DFT results

With PBEsol, we obtain for MgMnF₄ [#14] a largest on-site spin moment of 4.307 μB.

With r2SCANh, we obtain for Zn₂MnNbO₆ [#1] a largest on-site spin moment of 3.458 μB.

Calculations on a monoclinic wolframite-type cupric tungstate(0 1 0) slab [#13] (t_film = 16.6 Å) with HSEsol (remark: not the ground state) yield a largest on-site spin moment of 0.803 μB.

With HSE06, we obtain for a Rb₂NiCl₅(1 0 0) slab [#107] (t_film = 17.6 Å) a largest on-site spin moment of 0.974 μB.

Calculations on the (11-20) surface of RbGdO2 [R-3m] (3.5 Å film) with HSE06 yield a largest on-site spin moment of 6.873 μB.

Calculations on a Rb₂RuCl₅Br(1 0 0) slab [#107] (t_film = 10.6 Å) with r2SCAN yield a largest on-site spin moment of 1.465 μB.

With r2SCAN, we obtain for YVO3 [Pnma] a largest on-site spin moment of 1.617 μB. Measurements on it find an ordered moment of 1.72 μB (low-temperature perovskite phase (below 75 K), single crystal, for V, neutron diffraction magnetic refinement).

Calculations on an Au atom occupying a W lattice site (Au_W) in WO₃ (tungstia) [#113] (1 in every 8 substituted) with r2SCAN yield a largest on-site spin moment of 0.115 μB.

Calculations on a Mg₃MnO₄(1 0 0) slab [#139] (t_film = 8.5 Å) with r2SCAN+rVV10 (remark: not the ground state) yield a largest on-site spin moment of 4.324 μB.

Calculations on a neutral Fe interstitial (Feᵢ) in RbFeS₂O₈ [#147] (36-atom simulation cell) with r2SCAN+rVV10 (remark: not the ground state; doubtful: the run may have ended in a false, metastable or unconverged electronic or spin state) yield a largest on-site spin moment of 3.772 μB.

With r2SCAN+rVV10, we obtain for the (11-20) surface of BaFeTeO6 [P312] (5.1 Å film) a largest on-site spin moment of 2.873 μB.

Calculations on rinneite K₃NaFeCl₆ with r2SCAN yield a largest on-site spin moment of 3.625 μB.